Simulation summary

ordered PtS1.75Te0.25 (space group R3m, #160); MACE-MPA-0 (machine-learned potential) (remark: without LO-TO splitting); highest-frequency Γ mode without LO–TO splitting: 329 cm⁻¹
CeS6Sr2W (space group P4/mmm, #123); SevenNet-0 (machine-learned potential) (remark: without LO-TO splitting); highest-frequency Γ mode without LO–TO splitting: 384 cm⁻¹
CsGeBrI2 (space group P4/mmm), on the lattice of CsGeClI2; rev-vdW-DF2 (remark: without LO-TO splitting); highest-frequency Γ mode without LO–TO splitting: 86 cm⁻¹
BiITe, 2D sheet, biaxial in-plane strain ε = +2%; PBE+rVV10L (remark: without LO-TO splitting); highest-frequency Γ mode without LO–TO splitting: 144 cm⁻¹
CNbSiTa (space group R3m, #160); PBE (remark: without LO-TO splitting); highest-frequency Γ mode without LO–TO splitting: 663 cm⁻¹
RbAgI2 (space group P-3m1), at 1 GPa; r²SCAN (remark: without LO-TO splitting); highest-frequency Γ mode without LO–TO splitting: 106 cm⁻¹
Al2As2GaP (space group P3m1, #156), -0.5% uniaxial strain parallel to [0001]; PBEsol (remark: without LO-TO splitting); highest-frequency Γ mode without LO–TO splitting: 423 cm⁻¹
wurtzite ILi; optB88-vdW (remark: without LO-TO splitting); highest-frequency Γ mode without LO–TO splitting: 309 cm⁻¹; vs measured: ILi (Fm-3m): highest zone-centre phonon = 144 cm⁻¹ (film, far-infrared transmission)
Co3NiTi2 (space group Amm2, #38); SevenNet-l3i5 (machine-learned potential) (remark: doubtful: it relaxed to a cell whose proportions differ from the given one's by over 8%; without LO-TO splitting); highest-frequency Γ mode without LO–TO splitting: 267 cm⁻¹
ordered HfS1.75Se0.25 (space group P3m1, #156), under biaxial strain of -2.25% in the (0001) plane; PBE+D3(BJ) (remark: without LO-TO splitting); highest-frequency Γ mode without LO–TO splitting: 338 cm⁻¹
CuAlSiSe4 (space group I-4), +3% biaxial strain in the (001) plane; PBE (remark: without LO-TO splitting); highest-frequency Γ mode without LO–TO splitting: 382 cm⁻¹
rhombohedral GaLaO3, at the lattice parameters of GdGaO3; PBE (remark: without LO-TO splitting); highest-frequency Γ mode without LO–TO splitting: 708 cm⁻¹
ordered Ge0.25Si0.75 (space group P3m1, #156), +0.8% uniaxial strain parallel to [0001]; PBE (remark: without LO-TO splitting); highest-frequency Γ mode without LO–TO splitting: 479 cm⁻¹; vs measured: Ge0.25Si0.75 (diamond-type random alloy, Fd-3m): highest zone-centre phonon = 502 cm⁻¹ (film, 300 K, Raman scattering)
CoNiO6Y2 (space group P-6m2, #187); MACE-MPA-0 (machine-learned potential) (remark: not the ground state; without LO-TO splitting); highest-frequency Γ mode without LO–TO splitting: 726 cm⁻¹
GeO6SnZn2 (space group R3, #146); rigid-ion Morse (force field) (remark: without LO-TO splitting); highest-frequency Γ mode without LO–TO splitting: 842 cm⁻¹
Al2As3Ga (space group P3m1, #156), at the lattice parameters of GaAl2P3; PBE+D3 (remark: without LO-TO splitting); highest-frequency Γ mode without LO–TO splitting: 423 cm⁻¹